Calculated properties

## CaPtSiO5 (space group C2/c)
HSE results
theoretical energy band gap: 2.34 eV

## AgAu2Sc2InO6 (space group C2/m)
HSE results
theoretical energy band gap: 1.80 eV

## TlSrBr2Cl (space group Cmcm)
HSE results
theoretical energy band gap: 4.57 eV

## tetragonal LiBO2
r²SCAN results
theoretical energy band gap: 8.14 eV
measured: LiBO2 (P21/c): optical gap 7.56 eV (vacuum-UV transmission cutoff)

## Pb2MgTeO6 (space group R-3)
HSE results
theoretical energy band gap: 4.11 eV

## half-Heusler HfPtSn
HSE results
theoretical energy band gap: 1.22 eV

## (NH4)6K3Mg7Ru2F27 (space group P-3)
HSE results
theoretical energy band gap: 4.19 eV

## copper cadmium oxide Cu2CdO4 (space group I4_1/amd)
HSE results
theoretical energy band gap: 2.41 eV

## thallium platinum selenide TlPt2Se3 (space group P-3m1)
r²SCAN results
theoretical energy band gap: 0.71 eV

## Cu2SiO3 (space group Amm2)
r²SCAN results
theoretical energy band gap: 1.95 eV

## LaTh3Al8 (space group Cmcm)
r²SCAN results
theoretical energy band gap: 0.00 eV

## TlIn2AlS4 (space group C2/c)
r²SCAN results
theoretical energy band gap: 1.85 eV

## CsGaAs4 (space group Pnma)
r²SCAN+rVV10 results
theoretical energy band gap: 0.47 eV

## LiTaSiO5 (space group P2_1/c)
r²SCAN results
theoretical energy band gap: 4.42 eV

## YNHCl (space group R-3m)
r²SCAN+D4 results
theoretical energy band gap: 3.39 eV

## cesium indium fluoride CsInF3 (space group Fm-3m)
HSE results
theoretical energy band gap: 3.86 eV

## Nb2Mo2O11 (space group P21/c)
HSE results
theoretical energy band gap: 3.00 eV

## LuGeO3 (space group P4_12_12)
HSE results
theoretical energy band gap: 4.92 eV

## TiO2-OI
HSE results
theoretical energy band gap: 3.62 eV
measured: band gap 3.0 eV (brookite)

## gallium molybdenum oxide Ga2Mo3O12 (space group Ia-3d)
r²SCAN+U results
theoretical energy band gap: 3.98 eV

## barium lanthanum aluminum oxide Ba2LaAlO5 (space group Pbcm)
HSE results
theoretical energy band gap: 5.24 eV

## Ca5Cu2Ga2As4S2 (space group R-3m)
HSE results
theoretical energy band gap: 0.49 eV

## Ca23PbW7PoO48 (space group P1)
r²SCANh results
theoretical energy band gap: 2.84 eV

## rubidium palladium telluride RbPd2Te2 (space group I4/mmm)
r²SCAN+rVV10 results
theoretical energy band gap: 0.00 eV